[PET-OMat-S (machine-learned potential)] LuRh2PtB (space group P4/mmm): bulk modulus = 191 GPa
[HSE06+D3] Bi4Sb2Se3 (space group P-3m1), in the Bi4As2Se3 lattice: mean distance to the nearest neighbour = 2.917 Å, mean distance from the Sb site to its 6 nearest neighbours = 3.080 Å
[rVV10] LiBiOSe (space group P4/nmm): volume = 18.4 Å³ per atom
[r²SCAN] Sc3Pb (space group P63/mmc): lowest optical phonon at the zone centre (negative if imaginary) = 76.42 cm⁻¹
[HSE] CsRbSe (space group F-43m), in the CsRbTe lattice: calculated band gap = 2.28 eV
[HSE12s] PtPd3 (space group Pmm2) (remark: doubtful): density of states within about 0.2 eV of the Fermi level = 0.879 states/eV per atom, mean Fermi velocity = 4.933 10⁵ m/s
[GGA-PBEsol] Pb4Se2STe (space group Cm), +1% [001] uniaxial strain: lowest optical phonon at the zone centre (negative if imaginary) = 34.46 cm⁻¹
[sX-LDA] SnCdSe2 (space group P63mc), in the SnZnSe2 lattice (remark: doubtful: the gap is so narrow that the bands may be crossed or inverted): calculated smallest direct gap = 0.268 eV
[GGA-PBEsol] Nb (space group Fddd), -0.75% (010) biaxial strain (remark: without LO-TO splitting): highest zone-center phonon frequency = 233 cm⁻¹
[r²SCAN] Rh3Pt (space group I4/mmm): resistivity at 300 K = 6.3 μΩ cm
[vdW-DF-cx] SrCa3Te2S2 (space group Cmmm): energy of mixing from SrCa3S4 and SrCa3Te4 in the Cmmm structure = 97.96 meV/atom
[GGA-PBEsol] LaTeF (space group P63/mmc): mean electron effective mass = 0.26 electron masses
[GGA-PBEsol] GaAlB2N4 (space group R3m): hole mass (harmonic mean over directions) = 0.634 m_e, shear modulus (Hill average) = 136.4 GPa, Young's modulus (Hill average) = 346.7 GPa, elastic constant C11 = 417.2 GPa, elastic constant C12 = 174.4 GPa
[LDA (VWN)] VNb2Mo5 (space group I4/mmm): density of states within about 0.2 eV of the Fermi level = 0.529 states/eV per atom
[vdW-DF-C09] Pt3Ni2In (space group P4/mmm): net magnetic moment = 0.21 μB per atom
[GGA-PBEsol] Sc2InAl3As6 (space group Pm): formation energy = -0.53 eV per atom
[HSE06+D3(BJ)] Li2ReCl6 (space group R-3): mean electron effective mass = 2.32 electron masses
[MACE-MPA-0 (machine-learned potential)] SrCuSi (space group P4/nmm): volume = 22.3 Å³ per atom
[WC] delafossite LaCuO2 (space group R-3m), +1% uniaxial strain along [11-20]: energy relative to the unstrained cell = 0.643 meV/atom, uniaxial stress, positive in tension = 1.247 GPa
[PET-MAD-S 1.6 (machine-learned potential)] V4AlSnC2 (space group P-6m2): lowest optical phonon at the zone centre (negative if imaginary) = 98.40 cm⁻¹
[DFT-LDA] SnIn2GeN4 (space group I-42m): density of states within about 0.2 eV of the Fermi level = 0.112 states/eV per atom
[DFT-LDA] ordered Cd0.25Zn0.75Se (space group Pmm2): calculated band gap = 0.94 eV [experiment: Cd0.25Zn0.75Se (alloy, F-43m): band gap = 2.46 eV (film, 15 K, photoluminescence)]
[r²SCAN] CuGaSn2O6 (space group R3) (remark: without LO-TO splitting): highest zone-center phonon frequency = 645 cm⁻¹
[MGGAC] Ga3AlP2Sb2 (space group Cmm2): hole mass (harmonic mean over directions) = 0.232 m_e